Simulation summary

| crystal | space group | method | remark | atomic volume [Å³ per atom] | measured |
|---|---|---|---|---|---|
| hexagonal PbTaSe₂ | P6̄m2, hexagonal | RPBE | - | 25.8 | volume 23.96 Å³/atom (diffraction) |
| orthorhombic thallium lead iodide | Cmcm, orthorhombic | HSEsol | - | 40.2 | volume 40.81 Å³/atom (diffraction) |
| skutterudite LaOs₄Sb₁₂ | - | HSEsol | - | 23.2 | - |
| cubic calcium titanate | Pm3̄m, cubic | vdW-DF3-opt2 | - | 11.4 | CaTiO3 (Pnma): volume 11.18 Å³/atom (298 K, diffraction) |
| cubic TmPt₂ | Fd3̄m, cubic | optB88-vdW | - | 18.6 | volume 17.97 Å³/atom (diffraction) |
| cubic europium(II,III) sulfide | I4̄3d, cubic | DFT-r2SCAN | - | 22.6 | volume 22.14 Å³/atom (diffraction) |
| EuCd2P2 | P-3m1 | AM05 | - | 22.0 | - |
| orthorhombic ScSI | Pmmn, orthorhombic | BLYP | it relaxed far from the starting structure | 52.4 | - |